DFT results

Q: What does r2SCAN meta-GGA give for orthorhombic YSc₂Si₄ (yttrium scandium silicide) (Immm)?
A: The bulk modulus B_0 is 104 GPa.

Q: What does r2SCAN meta-GGA give for a neutral Cu monovacancy in tetragonal AgCuCdSiTe₄ (I-4)?
A: The vacancy-induced change in total magnetic moment is 0.00 μB.

Task: estimate the r2SCAN+rVV10 result for triclinic (NO₂)AsF₆ (nitronium hexafluoroarsenate) (P-1).
Answer: crystal density 3.25 g/cm3 and cohesive energy E_c 3.58 eV per atom

Task: estimate the G0W0 with spin-orbit coupling result for monoclinic HgP (mercury phosphide) (C2/m).
Answer: calculated bandgap 0.83 eV

Q: What does r2SCAN meta-GGA give for the (001) surface of Zr2Ni7 (C2/m) (no spin)?
A: The work function Φ is 4.87 eV.

Task: estimate the r2SCAN+rVV10 result for a neutral Ag monovacancy in tetragonal KAgSe (potassium silver selenide) (P4/nmm).
Answer: vacancy-induced change in total magnetic moment 0.00 μB

Task: estimate the RPBE result for a (110)-oriented surface of tetragonal Lu-Ni-Ag compound Lu₂NiAg (P4/mmm) (slab: large).
Answer: sulfur adsorption energy calculated with the RPBE functional -2.67 eV

Task: estimate the r2SCAN+rVV10 result for a neutral Ag vacancy in Ag2MgSiSe4 (I-4).
Answer: vacancy-induced change in total magnetic moment 0.00 μB

Q: What does r2SCAN meta-GGA give for Sr4Zn3Ga (Pmm2)?
A: The maximum local magnetic moment is 0.04 μB, the magnetic polarization J is 0.03 T and the spin polarization ratio at the Fermi energy (absolute value) is 4 %.

Task: estimate the r2SCAN meta-GGA result for wurtzite boron phosphide.
Answer: atomic volume 11.7 A^3/atom
Experimentally, BP (F-43m) has a volume of 11.68 Å³/atom (diffraction).

Task: estimate the G0W0@r2SCAN result for tetragonal Ga₂GeSe (I-42d) (start: r²SCAN).
Answer: min. E_g^dir (G0W0, r2SCAN start) 1.33 eV and ΔE_g (direct minus fundamental, G0W0 from r²SCAN) 0.00 eV

Q: What does r2SCAN meta-GGA give for orthorhombic Pt₅Ge (platinum germanide) (Cmmm)?
A: The shear modulus μ is 42 GPa and the E is 118 GPa.

Task: estimate the r2SCAN meta-GGA result for tetragonal AgCuZnGeTe₄ (I-4).
Answer: enthalpy of formation -0.23 eV per atom

Task: estimate the r2SCAN meta-GGA result for the (112) surface of TiNbAl6 (P4/mmm) (remark: on (112), next to Ti).
Answer: r2SCAN E_act for NH₃_ads dissociation 1.05 eV and r2SCAN transition-state energy for NH₃ dissociation -0.056 eV

Q: What does r2SCAN meta-GGA give for a (110)-oriented surface of tetragonal LaCo₈Si₅ (lanthanum cobalt silicide) (I4/mcm)?
A: The work function Φ is 3.59 eV.

Q: What does r2SCAN meta-GGA give for tetragonal Pr₂BeSb₄ (praseodymium beryllium antimonide) (P-4m2)?
A: The atomic volume is 26.8 A^3/atom.